DFT results

| Crystal | Space group | System | Method | Volume per atom [Å³ per atom] | experiment |
|---|---|---|---|---|---|
| cubic tin ditelluride (SnTe₂) | Fd-3m, No. 227 | - | DFT (PBEsol) | 30.4 | - |
| tetragonal Hf₂ZrTiO₈ | P-42m, No. 111 | - | PBE+U | 11.1 | - |
| B2 RhAl | Pm-3m | at 7.5 GPa | PET-MAD-S 1.6 (machine-learned potential) | 12.7 | - |
| orthorhombic W₂MoO₉ | Cmmm, No. 65 | -3% (010) biaxial strain | DFT (PBEsol) | 14.3 | - |
| monoclinic GeSi₅N₈ | Pm, No. 6 | -1.5% (001) biaxial strain | MACE-MPA-0 (machine-learned potential) | 10.7 | - |
| monoclinic Ge₉Si₂C₅ | Pm, No. 6 | - | optB88-vdW | 17.8 | - |
| monoclinic CeYCo₄Si₄ | C2/m, No. 12 | -1% (001) biaxial strain | PET-OMat-S (machine-learned potential) | 14.7 | - |
| rhombohedral Ti₂CSi | R-3m, No. 166 | - | DFT (PBE) | 13.1 | - |
| tetragonal PtRhAl₄ | P4/mmm, No. 123 | +3% uniaxial strain parallel to [100] | PET-MAD-S 1.6 (machine-learned potential) | 17.4 | - |
| rhombohedral V₂RuNiSi₂ | R3m, No. 160 | - | DFT (PBEsol) | 14.5 | - |
| monoclinic Ta₂VMn | P2/m, No. 10 | - | vdW-DF-cx | 14.9 | - |
| rhombohedral ScAuF₄ | R-3m, No. 166 | - | PET-MAD-S 1.6+D3(BJ) (machine-learned potential) | 13.2 | - |
| orthorhombic perovskite barium metatitanate | - | -1.2% (100) biaxial strain | r2SCAN meta-GGA | 12.9 | unstrained BaTiO3 (Amm2): volume = 12.87 Å³/atom (diffraction) |
| hexagonal Ni₇Si₄ | P-6m2, No. 187 | - | WC | 11.3 | - |
| monoclinic AlB₅N₃As₃ | C2, No. 5 | - | PBE+D3(BJ) | 15.8 | - |
| Ga2SeS | P-6m2 | -2.4% uniaxial strain along [11-20] | PBE+D3(BJ) | 22.8 | - |